Calculated properties

| crystal | space group | system | measured | theory | computed electronic band gap [eV] |
|---|---|---|---|---|---|
| Na₂LiTlI₄ | Cmmm | +1% biaxial strain parallel to (010), zero out-of-plane strain | - | RS-DDH | 4.33 |
| Ca2HgGe | I4/mmm | - | - | DFT-LDA | 0.00 |
| Sc₄In₃N₇ | Immm | - | - | HISS | 3.22 |
| BaCaBeSb₂ | Cmc2₁ | +1.6% biaxial strain parallel to (100), zero out-of-plane strain | - | HISS | 0.87 |
| cesium fluorosilicate | Fm3̄m | - | - | hybrid DFT (HSE06) | 9.15 |
| ZrTi2GeO8 | I-4 | on the lattice of Hf2ZrGeO8 | - | PBEsol0 | 4.60 |
| fluorite-type PtGa₂ | - | +2% [001] uniaxial strain, lateral dimensions fixed | unstrained PtGa2 (CaF2 type, Fm-3m): band gap 0 eV (a metal, no gap) | hybrid DFT (HSE06) | 0.00 |
| Sr₃Y₂O₆ | I4/mmm | at the lattice parameters of Sr₃Sc₂O₆ | - | rVV10 | 2.75 |
| Na2CdSiSeTe3 | Cm | - | - | hybrid DFT (HSE06) | 1.31 |
| Be₃HgS₄ | P4̄3m | - | - | CAM-B3LYP | 6.17 |
| Ti₂AlC MAX phase | - | - | band gap 0 eV (MAX phase, a metal, no gap) | HISS | 0.00 |
| CuInSiS₄ | I4̄ | - | - | revM06 | 4.47 |
| sinoite (disilicon dinitride oxide) | - | - | - | B1WC | 6.50 |
| Ni₄Cu₃ | R3 | at the lattice parameters of Pt₄Cu₃ | - | vdW-DF-cx | 0.00 |
| SrPdRuGe₂ | F222 | - | - | hybrid DFT (HSE06) | 0.00 |
| MnNi₃ | R3̄m | - | MnNi3 (ordered fcc, Pm-3m): band gap 0 eV (metallic, no gap) | hybrid DFT (HSE06) | 0.00 |
| AuAg₂ | C2/m | - | - | DFT-LDA | 0.00 |
| Al3BP3Sb | Amm2 | - | - | RS-DDH | 1.40 |
| GdRbS₂ | R3̄m | - | GdRbS2 (R-3m): band gap 3.86 eV (doped, band edge in photoluminescence excitation) | hybrid DFT (HSE06) | 3.04 |
| PbCdTe₂ | P3m1 | - | - | HSEsol | 1.00 |
| cubic perovskite BaMoO₃ | - | -1% [111] uniaxial strain | - | DFT-LDA | 0.00 |
| gallium nitride | P4₂/mnm | - | GaN (hexagonal, P63mc): band gap 3.44 eV (298 K) | r²SCANh | 3.02 |
| ZrTiW₄Mo₆ | C2/m | at the lattice parameters of ZrTiV₄Mo₆ | - | r²SCAN+SOC | 0.00 |
| CsYSnCl6 | P312 | -0.75% biaxial strain in the (0001) plane | - | DD-RSH-CAM | 6.46 |